Computed values

[r2SCAN meta-GGA] Fe2Ni5Si (space group Pbam): ρλ product along the least favorable axis = 14.5 ×10⁻¹⁶ Ω m², transport spin polarization P_t = 78 %
[r2SCAN meta-GGA] monoclinic CaCuAg (space group P21/c): interband contribution to ε_2 at 3 eV = 5.6, interband contribution to ε_2 at 5 eV = 3.3
[r2SCAN+rVV10] monoclinic Ag2In2GeSe6 (space group Cc): single-crystal elastic constant C46 = -4.0 GPa
[r2SCAN meta-GGA] monoclinic Y6As3P2Se (space group C2/m) (remark: metallic, and in good metals electrons carry most of the heat): bulk/shear modulus ratio = 1.42, longitudinal sound velocity v_L = 5.65 km/s, shear-wave speed c_s = 3.41 km/s, Debye-averaged speed of sound = 3.77 km/s, Debye temperature T_D = 389 K, minimum lattice thermal conductivity = 0.83 W/mK
[r2SCAN meta-GGA] cubic Cu3CdTi4O12 (space group Im-3): volume = 10.1 Å³ per atom; vs experiment: volume = 10.09 Å³/atom (diffraction)
[r2SCAN meta-GGA] cubic MnCoRuAl (space group F-43m): volume = 12.6 Å³ per atom
[r2SCAN+U] monoclinic Eu2Cr2O7 (space group C2/m): net spin moment = 1.45 μB/atom
[r2SCAN meta-GGA] tetragonal Sr2Rh4ZnGe3 (space group P-4m2): CIELAB lightness = 79, a* coordinate in CIELAB color space = 1, CIE b* = 2, CIELAB chroma = 3
[r2SCAN meta-GGA] tetragonal La12YIn3 (space group P4/mmm): first-neighbor distance r(La–In) = 3.58 Å, smallest lanthanum–lanthanum separation d_min = 3.60 Å, first-neighbor distance r(La–Y) = 3.63 Å
[r2SCAN meta-GGA] monoclinic SrMg2Ga2N4 (space group Cm): EFG tensor eigenvalue V_zz for Sr = -0.87 ×10²¹ V/m², η of the EFG at Sr = 0.81, Sr NQCC (absolute value) = 6.39 MHz, highest nuclear quadrupole resonance frequency of strontium = 1.01 MHz
[r2SCAN + spin-orbit coupling] ThAgPO (space group P4/nmm): r2SCAN band gap with spin-orbit coupling = 0.09 eV
[r2SCAN meta-GGA] rhombohedral ordered Hf0.25Zr0.75Sb (space group R3): single-crystal elastic constant C15 = -0.2 GPa
[r2SCAN meta-GGA] orthorhombic Ni2RhTe4 (space group Imma): mean atoms-in-molecules (AIM) charge on Ni = 0.08 e, mean atoms-in-molecules (AIM) charge on Rh = -0.19 e, mean atoms-in-molecules (AIM) charge on Te = 0.01 e
[r2SCAN meta-GGA] Nd(OH)3 (space group P63/m) (remark: 4f levels left out): energy above the hull (EAH) = 0.0 meV per atom, density ρ = 4.84 g/cm^3; vs experiment: density = 4.95 g/cm³
[r2SCAN+rVV10] monoclinic C13H8Cu2N2O5 (space group C2/c): ΔE_f = -0.29 eV/atom
[r2SCAN shifted to the HSE06 gap + spin-orbit coupling] trigonal CsBiMgBr6 (space group P312): static refractive index n(0) = 1.92, high-frequency dielectric constant = 3.68, index of refraction at 589 nm = 2.03, long-wavelength birefringence = 0.050, birefringence at 589 nm = 0.069, Abbe value = 9.7
[HSE06 hybrid DFT] CeMnON (space group Pmc21): theoretical min. direct gap = 1.40 eV
[r2SCAN meta-GGA] orthorhombic Ca3Ag9In2 (space group Immm): smallest silver–silver separation d_min = 2.72 Å, first-neighbor distance r(Ag–In) = 2.82 Å, first-neighbor distance r(Ca–Ag) = 3.20 Å
[r2SCAN meta-GGA] rhombohedral SrNi2RuGa4 (space group R-3m): plasma energy = 3.87 eV, r.m.s. Fermi speed = 4.52 ×10⁵ m/s, product of resistivity and mean free path = 17.1 ×10⁻¹⁶ Ω m², plasma frequency along the direction where it is lowest = 1.61 eV, max. plasma freq. = 4.61 eV, ρλ product along the best axis = 12.3 ×10⁻¹⁶ Ω m²
[r2SCAN+U shifted to the HSE06 gap] orthorhombic Zn3Co2Fe12O24 (space group Imm2): index of refraction for a-polarized light (589 nm) = 2.91, RI at 589 nm (along b) = 3.39, refractive index at 589 nm for light polarized along c = 2.66
[r2SCAN meta-GGA] Ti6CoSb2 (space group P-62m): G = 68.8 GPa, Young's modulus (Y) = 174 GPa, Poisson ratio = 0.26, density ρ = 6.26 g/cm^3, bulk modulus of elasticity = 121 GPa, universal anisotropy factor A_U = 0.23
[r2SCAN meta-GGA] hexagonal Mg4RhPtIn2 (space group P-6m2): Re ε_r at 633 nm wavelength = -2.1, imaginary part of the dielectric function at 633 nm = 16
[r2SCAN meta-GGA] monoclinic Fe3Pd2Pt2 (space group C2/m): volume = 14.1 Å³ per atom
[r2SCAN+rVV10] trigonal CsMgSbCl6 (space group P312): m*_DOS (electrons) = 2.1 m0, effective density of states in the conduction band at 300 K = 7.7e+19 per cm³, E_CB2 − E_CB1 = 0.15 eV, effective mass (holes) = 28 m0, hole density-of-states effective mass = 25 m0, VB effective density of states at 300 K = 3.1e+21 per cm³